At the DFT-PBEsol level, ZnSiO<sub>3</sub> (Ibam) (+3% biaxial strain in (001), no Poisson relaxation) shows a calculated band gap of 3.21 eV. According to DFT-PBE, Al<sub>10</sub>W<sub>3</sub>NbTi<sub>2</sub> (P4mm) ((110) biaxial strain, ε = -1.5%) has a calculated band gap of 0.00 eV. At the DFT-PBEsol level, InGaPSb (R3m) (-0.75% biaxial strain in the (0001) plane) shows a lowest optical phonon frequency at Γ (imaginary shown as negative) of 46.65 cm^-1. According to DFT-r2SCAN, InGaS3 (R32) has a reciprocal of the direction-averaged inverse hole effective mass of 0.660 m_0, an isotropic shear modulus μ (Hill approximation) of 29.73 GPa, an E<sub>Hill</sub> of 80.27 GPa, an elastic tensor component C<sub>11</sub> of 143.0 GPa and an elastic tensor component C<sub>12</sub> of 80.58 GPa. According to MACE-MPA-0 (machine-learned potential), NbW<sub>3</sub>C<sub>4</sub> (P4/mmm) has a B<sub>0</sub> of 307 GPa. According to PBE+D3(BJ), AlB<sub>3</sub>As<sub>4</sub> (Imm2) (remark: doubtful: the gap is so narrow that the bands may be crossed or inverted) has a calculated band gap of 0.12 eV. At the DFT-PBEsol level, Pt<sub>5</sub>CoFe<sub>4</sub> (P4/mmm) (ε_[100] = -0.75%, uniaxial) shows an atomic volume of 13.3 Å^3/atom. At the DFT-PBEsol level, VAlO<sub>2</sub>Se<sub>2</sub> (Cmmm) shows a theoretical density of 5.193 g/cm³, an average nearest-neighbor distance of 2.048 Å, a unit cell dimension a of 5.900 Å, a b lattice parameter of 9.082 Å, a lattice parameter c of 3.197 Å and an average of the 4 shortest interatomic distances from the V site of 1.983 Å. According to DFT-PBE, NaBiZrTiO6 (Cm) (remark: doubtful) has an electron band mass of 2.45 m_0. At the DFT (LDA) level, NiPtCoFe (Pmmm) shows a net magnetization of 1.33 μ_B/atom. Experimentally, NiPtCoFe (alloy, Fm-3m) has a saturation moment per atom of 1.452 μB (50 K, isothermal magnetization). According to HSE06@PBE, Al<sub>2</sub>Ga<sub>3</sub>InN<sub>6</sub> (Cm) has a calculated direct band gap of 3.248 eV. According to DFT-r2SCAN, ReTaS<sub>2</sub>Te<sub>2</sub> (Imm2) has a unit cell dimension a of 7.096 Å, a b lattice parameter of 7.595 Å, a lattice parameter c of 10.29 Å, a theoretical density of 8.223 g/cm³, an average nearest-neighbor distance of 2.509 Å and a minimum distance from Ta to its nearest neighbors of 2.357 Å. At the MACE-MPA-0 (machine-learned potential) level, GaScLa<sub>2</sub>O<sub>6</sub> (P4/mmm) shows an atomic volume of 12.7 Å^3/atom. According to SevenNet-0 (machine-learned potential), double perovskite Ba2LiReO6 (Fm-3m) has a ΔH<sub>f</sub> of -2.37 eV/atom. According to PET-OMAD-S (machine-learned potential), ordered Hf<sub>0.75</sub>Zr<sub>0.25</sub>O<sub>2</sub> (Amm2) ((010) biaxial strain, ε = -1.5%) has an atomic volume of 10.7 Å^3/atom. At the DFT-PBEsol level, Al3PAs2 (Imm2) (at 6 GPa) shows a calculated band gap of 1.18 eV.